Simulation summary

ordered Cs0.5Li0.5F (space group C2/c, monoclinic) was studied in DFT-r2SCAN, where its formation energy per atom equals -3.0 eV/atom.
RuAl2 (space group Fddd, orthorhombic) was studied in DFT-r2SCAN, where its magnetic moment per atom equals 0.0 μ_B/atom.
NaHoS2 (space group R-3m, rhombohedral) was studied in DFT-HSE06 (remark: 4f levels left out), where its calculated smallest direct band-gap energy Eg,dir equals 4.04 eV.
Within DFT-r2SCAN, Pt3In7 (space group Im-3m) is found to have a volume per atom of 21 A^3/atom. Experiment gives it a volume of 20.95 Å³/atom (293 K, diffraction).
Ra2CdWO6 (space group Fm-3m) was studied in DFT-HSE06, where its calculated smallest direct band-gap energy Eg,dir equals 4.78 eV, its mass per unit volume equals 9.31 g cm⁻³ and its signed distance to the hull of all other phases (positive above) equals -39 meV per atom.
RhPS (space group P213, cubic) was studied in r²SCAN+rVV10, where its formation energy per atom equals -0.9 eV/atom.
SrTlPb (space group P63/mmc, hexagonal) was studied in DFT-r2SCAN, where its formation energy per atom equals -0.4 eV/atom.
chrysoberyl-type beryllium chromite was studied in r²SCAN+U, where its magnetic moment per atom equals 0.0 μ_B/atom.
Within r²SCAN+rVV10, SnTa2O6 (space group P-31m, trigonal) is found to have a maximum eigenvalue of the hole effective-mass tensor of 0.70 m_0, an energy separation between the highest and second-highest valence bands at the VBM k-point of 2.69 eV, a minimum energy separation to the next conduction band for states near the CBM of 0.01 eV and a minimum VB1–VB2 splitting over states near the VBM of 2.60 eV.
TmCd3 (space group Cmcm, orthorhombic) was studied in DFT-r2SCAN, where its formation energy per atom equals -0.3 eV/atom.
Within DFT-r2SCAN, ThSiS (space group P4/nmm, tetragonal) is found to have a calculated band gap of 0.0 eV.
Within DFT-r2SCAN, Mg2GaB2 (space group P63/mmc) (wavelength: 830, thickness: 10) is found to have a smallest principal plasma frequency ħω_p of 4.16 eV and a lowest plasmon energy ħω_pl of 16.57 eV.
KP7 (space group P21/m, monoclinic) was studied in HSE06 with spin-orbit coupling, where its calculated band gap equals 1.7 eV.
CaAl2Se4 (space group Fddd, orthorhombic) was studied in DFT-r2SCAN, where its magnetic moment per atom equals 0.0 μ_B/atom.
Cu2PdWSe4 (space group P-42m) (temperature: 300, bands: hse06, carriers: electrons, doping: 19) was studied in AMSET (r²SCAN's bands fitted to HSE06's, with spin-orbit coupling), where its electron POP scattering rate at 300 K (undoped crystal) equals 22.4 per ps and its AMSET thermopower at n = 10¹⁹ cm⁻³ and T = 300 K equals -467 μV/K.
Within r²SCAN+rVV10, PbHBr (space group P4/nmm, tetragonal) is found to have a formation energy per atom of -0.4 eV/atom.
ScNb2As (space group Cmcm) was studied in isotropic Eliashberg theory in PBEsol, where its superconducting Tc within the isotropic approximation to Eliashberg theory equals 0.0 K.
La2In2I (space group P63/mmc, hexagonal) (wavelength: 633, thickness: 10) was studied in r²SCAN+rVV10, for the best-conducting or the mean polarisation, where its lowest plasmon excitation energy (polarization-averaged or polarized along the best-conducting direction) equals 11.58 eV.
Within DFT-HSE06, Hg2AlPSe2 (space group Cmc21, orthorhombic) is found to have a calculated smallest direct band-gap energy Eg,dir of 1.42 eV and a mass per unit volume of 6.60 g cm⁻³.
Within r²SCAN+D4, ordered GaSe0.75S0.25 (space group P3m1, trigonal) is found to have a magnetic moment per atom of 0.0 μ_B/atom.
Within r²SCAN+rVV10, Sr5Au4Te3 (space group P-3m1) is found to have a photon-energy span of the optically clear window above the lowest-lying plasmon mode of 0.00 eV, a hyperbolic bandwidth of 0.51 eV, a metric chroma (C*) of 18, a CIELAB L* of 62, an a* (redness/greenness) of 5 and a CIE b* of 17.
Pd4BiAs3 (space group Imm2, orthorhombic) was studied in DFT-r2SCAN, where its mass per unit volume equals 9.66 g cm⁻³, its signed distance to the hull of all other phases (positive above) equals 35 meV per atom, its energy of cohesion equals 3.72 eV/atom and its DOS at the Fermi level equals 0.42 per eV per atom.
Within vdW-DF3-opt2, RbBiTeS (space group R3m, rhombohedral) is found to have a mass per unit volume of 5.72 g cm⁻³ and a signed distance to the hull of all other phases (positive above) of 14 meV per atom.
Within DFT-r2SCAN, Ba2PdBiS (space group P63/mmc, hexagonal) is found to have a formation energy per atom of -1.5 eV/atom.